[MACE-MPA-0 (machine-learned potential)] InAlO3 [R32]: Voigt–Reuss–Hill shear modulus = 86.37 GPa, Young's modulus (Voigt–Reuss–Hill average) = 224.4 GPa, elastic modulus C11 = 331.6 GPa, elastic modulus C12 = 156.4 GPa, elastic modulus C13 = 109.4 GPa, elastic modulus C33 = 277.4 GPa
[LDA] Sn3N4 [I-43d]: Voigt–Reuss–Hill shear modulus = 56.78 GPa, Young's modulus (Voigt–Reuss–Hill average) = 144.8 GPa, elastic modulus C11 = 142.6 GPa, elastic modulus C12 = 90.09 GPa, elastic modulus C44 = 94.56 GPa [expt.: Sn3N4 (γ, spinel, Fd-3m): shear modulus 64 GPa (nanoindentation)]
[GGA-PBE] rock-salt TlBr [Fm-3m], on the lattice of TlCl: Voigt–Reuss–Hill shear modulus = 7.47 GPa, Young's modulus (Voigt–Reuss–Hill average) = 20.56 GPa, elastic modulus C11 = 63.35 GPa, elastic modulus C12 = 10.03 GPa, elastic modulus C44 = 1.95 GPa [expt.: unstrained TlBr (Pm-3m): shear modulus 8.8 GPa, Young's modulus 24 GPa]
[MACE-MPA-0 (machine-learned potential)] AlGaPN [Pm]: Voigt–Reuss–Hill shear modulus = 52.85 GPa, Young's modulus (Voigt–Reuss–Hill average) = 135.2 GPa, Poisson's ratio (Voigt–Reuss–Hill average) = 0.279, Vickers hardness HV from an empirical formula = 7.980 GPa, longitudinal wave speed cL in a polycrystal = 6.683 km s⁻¹, polycrystalline shear wave velocity = 3.702 km s⁻¹
[SevenNet-l3i5 (machine-learned potential)] CuAl2Se4 [Fd-3m]: Voigt–Reuss–Hill shear modulus = 20.93 GPa, Young's modulus (Voigt–Reuss–Hill average) = 57.12 GPa, elastic modulus C11 = 86.02 GPa, elastic modulus C12 = 62.49 GPa, elastic modulus C44 = 30.78 GPa, Poisson's ratio (Voigt–Reuss–Hill average) = 0.365
[SevenNet-0 (machine-learned potential)] MoB2 [P63/mmc]: Voigt–Reuss–Hill shear modulus = 118.7 GPa, Young's modulus (Voigt–Reuss–Hill average) = 315.7 GPa, elastic modulus C11 = 470.7 GPa, elastic modulus C12 = 214.0 GPa, elastic modulus C13 = 217.2 GPa, elastic modulus C33 = 553.6 GPa [expt.: MoB2 (phase not stated): Young's modulus 569 GPa]
[GGA-PBEsol] TiSiC2 [P3m1]: Voigt–Reuss–Hill shear modulus = 80.56 GPa, Young's modulus (Voigt–Reuss–Hill average) = 212.0 GPa, elastic modulus C11 = 345.2 GPa, elastic modulus C12 = 112.7 GPa, elastic modulus C13 = 111.6 GPa
[BLYP] alpha-CaF2: Voigt–Reuss–Hill shear modulus = 36.22 GPa, Young's modulus (Voigt–Reuss–Hill average) = 93.29 GPa, elastic modulus C11 = 146.2 GPa, elastic modulus C12 = 36.85 GPa, elastic modulus C44 = 27.32 GPa [expt.: shear modulus 42.6 GPa (298 K, Hill average of single-crystal elastic constants, ultrasonic), Young's modulus 111 GPa (polycrystal, conventional grain size), C11 164 GPa (fluorite, single crystal), C12 46.8 GPa, C44 34.7 GPa (fluorite, single crystal, 293 K, ultrasonic)]
[MACE-MPA-0 (machine-learned potential)] In3P2As [P3m1]: Voigt–Reuss–Hill shear modulus = 25.50 GPa, Young's modulus (Voigt–Reuss–Hill average) = 67.41 GPa, elastic modulus C11 = 104.1 GPa, elastic modulus C12 = 46.13 GPa, elastic modulus C13 = 39.05 GPa, elastic modulus C33 = 110.8 GPa
[PET-OMat-S (machine-learned potential)] BaPd2Bi2 [P4/mmm]: Voigt–Reuss–Hill shear modulus = 15.61 GPa, Young's modulus (Voigt–Reuss–Hill average) = 42.25 GPa, elastic modulus C11 = 81.62 GPa, elastic modulus C12 = 21.82 GPa, elastic modulus C13 = 43.02 GPa, elastic modulus C33 = 54.74 GPa
[MACE-MPA-0 (machine-learned potential)] InSb: Voigt–Reuss–Hill shear modulus = 16.91 GPa, Young's modulus (Voigt–Reuss–Hill average) = 44.48 GPa, elastic modulus C11 = 52.43 GPa, elastic modulus C12 = 34.07 GPa, elastic modulus C44 = 25.43 GPa, Poisson's ratio (Voigt–Reuss–Hill average) = 0.316 [expt.: shear modulus 23 GPa (isotropic average), Young's modulus 61.9 GPa (zincblende, isotropic polycrystal average), C11 67 GPa (single crystal, 298 K), C12 36.7 GPa (single crystal, 298 K, adiabatic), C44 30.2 GPa (ZnS type, single crystal, adiabatic), Poisson's ratio 0.298 (isotropic average of measured elastic constants)]
[PET-OMAD-S (machine-learned potential)] rock-salt SrO [Fm-3m]: Voigt–Reuss–Hill shear modulus = 55.85 GPa, Young's modulus (Voigt–Reuss–Hill average) = 138.4 GPa, elastic modulus C11 = 173.5 GPa, elastic modulus C12 = 45.70 GPa, elastic modulus C44 = 51.05 GPa [expt.: shear modulus 58.7 GPa, Young's modulus 146.9 GPa (240 K, Hill average of single-crystal elastic constants), C11 173 GPa (NaCl type, single crystal, 298 K), C12 45 GPa (NaCl type, single crystal, 298 K), C44 55.6 GPa (298 K)]
[r²SCAN+D3(BJ)] Cu2O [Pn-3m]: Voigt–Reuss–Hill shear modulus = 3.38 GPa, Young's modulus (Voigt–Reuss–Hill average) = 10.06 GPa, elastic modulus C11 = 137.7 GPa, elastic modulus C12 = 125.7 GPa, elastic modulus C44 = 2.26 GPa [expt.: shear modulus 10.35 GPa (Cu2O type, Hill average from single-crystal elastic constants, ultrasonic pulse), Young's modulus 30.12 GPa, C11 126.1 GPa (cuprite, 293 K), C12 105 GPa, C44 13.6 GPa (cuprite, 293 K)]
[SevenNet-0 (machine-learned potential)] Li6Hf2S7 [C2/c]: Voigt–Reuss–Hill shear modulus = 24.61 GPa, Young's modulus (Voigt–Reuss–Hill average) = 62.43 GPa, Poisson's ratio (Voigt–Reuss–Hill average) = 0.268, longitudinal wave speed cL in a polycrystal = 4.564 km s⁻¹, polycrystalline shear wave velocity = 2.568 km s⁻¹, elastic-constant Debye temperature TD = 321.8 K
[GGA-PBEsol] cubic perovskite PbHfO3: Voigt–Reuss–Hill shear modulus = 92.81 GPa, Young's modulus (Voigt–Reuss–Hill average) = 237.9 GPa, elastic modulus C11 = 357.8 GPa, elastic modulus C12 = 93.16 GPa, elastic modulus C44 = 72.96 GPa
[EAM (force field)] TiTaMo [Imma]: Voigt–Reuss–Hill shear modulus = 67.46 GPa, Young's modulus (Voigt–Reuss–Hill average) = 180.6 GPa, Poisson's ratio (Voigt–Reuss–Hill average) = 0.339, longitudinal wave speed cL in a polycrystal = 5.213 km s⁻¹, polycrystalline shear wave velocity = 2.576 km s⁻¹, elastic-constant Debye temperature TD = 330.5 K
[PET-OMat-S (machine-learned potential)] LiNd2AgBi4 [P-4m2]: Voigt–Reuss–Hill shear modulus = 25.18 GPa, Young's modulus (Voigt–Reuss–Hill average) = 64.49 GPa, elastic modulus C11 = 87.63 GPa, elastic modulus C12 = 38.83 GPa, elastic modulus C13 = 37.53 GPa, elastic modulus C33 = 53.45 GPa
[SevenNet-l3i5 (machine-learned potential)] In2GaAl3N3As3 [Cm]: Voigt–Reuss–Hill shear modulus = 25.36 GPa, Young's modulus (Voigt–Reuss–Hill average) = 68.95 GPa, Poisson's ratio (Voigt–Reuss–Hill average) = 0.359, Vickers hardness HV from an empirical formula = 3.829 GPa, longitudinal wave speed cL in a polycrystal = 4.899 km s⁻¹, polycrystalline shear wave velocity = 2.294 km s⁻¹
[MACE-MPA-0 (machine-learned potential)] Cu4GeP10 [R3m]: Voigt–Reuss–Hill shear modulus = 32.60 GPa, Young's modulus (Voigt–Reuss–Hill average) = 82.10 GPa, elastic modulus C11 = 94.04 GPa, elastic modulus C12 = 23.56 GPa, elastic modulus C13 = 35.70 GPa, elastic modulus C33 = 150.9 GPa
[SevenNet-l3i5 (machine-learned potential)] MoSnS2Te2 [Imm2]: Voigt–Reuss–Hill shear modulus = 6.44 GPa, Young's modulus (Voigt–Reuss–Hill average) = 17.06 GPa, Poisson's ratio (Voigt–Reuss–Hill average) = 0.324, longitudinal wave speed cL in a polycrystal = 2.189 km s⁻¹, polycrystalline shear wave velocity = 1.116 km s⁻¹, elastic-constant Debye temperature TD = 121.8 K
[PET-MAD-S 1.6 (machine-learned potential)] Hf3Ge3N8 [C2]: Voigt–Reuss–Hill shear modulus = 57.61 GPa, Young's modulus (Voigt–Reuss–Hill average) = 153.2 GPa, Poisson's ratio (Voigt–Reuss–Hill average) = 0.329, longitudinal wave speed cL in a polycrystal = 5.229 km s⁻¹, polycrystalline shear wave velocity = 2.639 km s⁻¹, elastic-constant Debye temperature TD = 380.5 K
[GFN1-xTB (tight binding)] Ru11Rh [Amm2]: Voigt–Reuss–Hill shear modulus = 134.3 GPa, Young's modulus (Voigt–Reuss–Hill average) = 332.6 GPa, Poisson's ratio (Voigt–Reuss–Hill average) = 0.238, longitudinal wave speed cL in a polycrystal = 5.723 km s⁻¹, polycrystalline shear wave velocity = 3.354 km s⁻¹, elastic-constant Debye temperature TD = 458.5 K
[GFN1-xTB (tight binding)] Ga6SbAs5 [P3m1]: Voigt–Reuss–Hill shear modulus = 21.02 GPa, Young's modulus (Voigt–Reuss–Hill average) = 56.07 GPa, elastic modulus C11 = 81.83 GPa, elastic modulus C12 = 53.65 GPa, elastic modulus C13 = 29.15 GPa, elastic modulus C33 = 118.9 GPa
[PET-OMat-S (machine-learned potential)] CoRuGeSi [P21]: Voigt–Reuss–Hill shear modulus = 76.28 GPa, Young's modulus (Voigt–Reuss–Hill average) = 199.5 GPa